Computed values

formula, symmetry, system, functional, average volume per atom [Å^3/atom], expt.
tetragonal Ru₂Sr₃O₇, -, -, r2SCAN, 13.1, volume 12.96 Å³/atom (diffraction)
Cr₂NdSi₂C, P4/mmm, -, r2SCAN, 14.5, -
CuZnO₃H₃Cl, P2₁/m, -, r2SCAN+U+rVV10, 10.8, -
Be₁₆Zn₁₅MgSe₃₂, I-4, -, B3LYP, 20.7, -
MgH2, Pbca, -, r2SCAN, 8.9, MgH2 (P42/mnm): volume 10.27 Å³/atom (diffraction)
GaMg₇, P-3m1, no spin, r2SCAN, 21.4, -
Ga₇Li₂, Cm, -, r2SCAN+rVV10, 18.7, -
ScAsS, P4/nmm, -, r2SCAN, 18.2, -
CsPaO3, Pm-3m, -, r2SCAN+rVV10, 17.2, -
GaMgGeN₃, Cc, -, r2SCAN, 11.6, -
ZnAg₂SiSeS₃, Cm, -, r2SCAN+rVV10, 21.2, -
β-CrPO₄, -, -, r2SCAN+U+rVV10, 10.2, CrPO4 (Imma): volume 11.74 Å³/atom (diffraction)
Ag₂SrSiSe₄, I-42m, -, r2SCAN+rVV10, 24.6, -
Li3Mg4Ga, R-3m, -, r2SCAN, 19.0, -
NdRb₅O₄, Pbca, -, r2SCAN, 25.7, -
Ag3P2O7, Imma, -, r2SCAN, 14.2, -